DFT results

Task: estimate the PBE+U result for Al₁₆Os₇Gd₆ (Fm3̄m).
Answer: net magnetic moment μ 1.5 μB/atom

Task: estimate the DFT (r2SCAN) result for Ni₅Pd₄Fe₂Mn (Pmm2) (+2% biaxial strain in the (001) plane, other dimensions held).
Answer: net magnetic moment μ 1.3 μB/atom

Q: What does DFT (r2SCAN) give for CoBe₃NaF₉ (Cc)?
A: The net magnetic moment μ is 0.2 μB/atom.

Q: What does AM05 give for Mn₂ScSb₂ (P3̄m1) (+1.2% biaxial strain in the (0001) plane)?
A: The net magnetic moment μ is 0.0 μB/atom.

Q: What does DFT (LDA) give for BaMnAsBi (I-4m2) (on the lattice of BaMnSbBi)?
A: The net magnetic moment μ is 0.0 μB/atom.

Task: estimate the DFT (LDA) result for a two-dimensional (2D) nanosheet of SnNiO₂Cl₂ (+1.5% uniaxial strain along a shortest lattice vector).
Answer: net magnetic moment μ 0.3 μB/atom

Task: estimate the PBE+SOC result for CuNi (P6̄m2) (remark: doubtful).
Answer: net magnetic moment μ 0.0 μB/atom

Q: What does DFT (r2SCAN) give for ScNbFe4 (P-6m2) (at 2.5 GPa)?
A: The net magnetic moment μ is 1.2 μB/atom.
In experiments on Sc0.5Nb0.5Fe2 (alloy, P63/mmc) at ambient pressure, the saturation moment per atom is 0.1433 μB (4 K, magnetometry).

Q: What does DFT (PBE) give for GaCu₂Ag₃Fe₂ (Pmmm)?
A: The net magnetic moment μ is 0.6 μB/atom.

Q: What does DFT (PBE) give for tetrataenite (FeNi) (+1% biaxial strain in the (001) plane)?
A: The net magnetic moment μ is 1.7 μB/atom.
As measured, unstrained Fe0.5Ni0.5 (alloy, Fm-3m) has a saturation moment per atom of 1.65 μB (magnetisation).

Q: What does hybrid DFT (HSE06) give for Mn₂AsBr (P3m1) (on the lattice of Mn2PBr)?
A: The net magnetic moment μ is 0.0 μB/atom.

Q: What does DFT (PBEsol) give for ZnCoOSe (P3m1)?
A: The net magnetic moment μ is 0.7 μB/atom.